Ni2RhSe4 (Imma)
functional: DFT (r2SCAN)
occupation n_3d per Ni atom: 8.7
barycentre of the filled part of the Ni 3d band referenced to the Fermi energy: -2.25 eV
occupation n_4d per Rh atom: 8.0
barycentre of the filled part of the Rh 4d band referenced to the Fermi energy: -2.87 eV
occupation n_4p per Se atom: 4.4
barycentre of the filled part of the Se 4p band referenced to the Fermi energy: -4.00 eV

Al2NNb3Ni (Fd-3m)
functional: DFT (r2SCAN)
ε_2 at 0.5 eV excluding the intraband (Drude) term: 75
ε_2 at 0.75 eV excluding the intraband (Drude) term: 52
ε_2 at 1 eV excluding the intraband (Drude) term: 43
ε_2 at 1.25 eV excluding the intraband (Drude) term: 24
ε_2 at 1.5 eV excluding the intraband (Drude) term: 31
ε_2 at 2 eV excluding the intraband (Drude) term: 20

C12H19NO2 (Cc)
functional: hybrid DFT (HSE06)
theoretical bandgap energy: 6.3 eV

C5H9Br3O2 (P2_1/m)
functional: r2SCAN+rVV10
atomic volume: 12 A^3/atom
measured: volume 12.51 Å³/atom (240 K, diffraction)

CsF4TlZn (P2_1/m)
functional: hybrid DFT (HSE06)
theoretical bandgap energy: 4.7 eV

CaLaPdGe2 (C2/m)
functional: DFT (r2SCAN)
main component V_zz of the EFG tensor at Ca: -1.08 ×10²¹ V/m²
EFG asymmetry (Ca): 0.17
modulus of the calcium nuclear quadrupole coupling e²Qq/h: 1.07 MHz
highest zero-field quadrupole resonance frequency of the Ca nuclei: 0.228 MHz
main component V_zz of the EFG tensor at La: -5.08 ×10²¹ V/m²
EFG asymmetry (La): 0.75

Be2Cl8RbSc (R-3)
functional: r2SCAN+rVV10 shifted to the HSE06 gap
static index of refraction (electronic only): 1.77
optical permittivity ε_opt: 3.12
n at 589 nm: 1.80
long-wavelength refractive-index anisotropy: 0.008
birefringence value (Δn) at λ = 589 nm: 0.010
Abbe number: 34

BrCl3Ra2 (P-4m2)
functional: r2SCAN+rVV10 shifted to the HSE06 gap
static index of refraction (electronic only): 1.71
optical permittivity ε_opt: 2.94
n at 589 nm: 1.74
long-wavelength refractive-index anisotropy: 0.001
birefringence value (Δn) at λ = 589 nm: 0.001
Abbe number: 45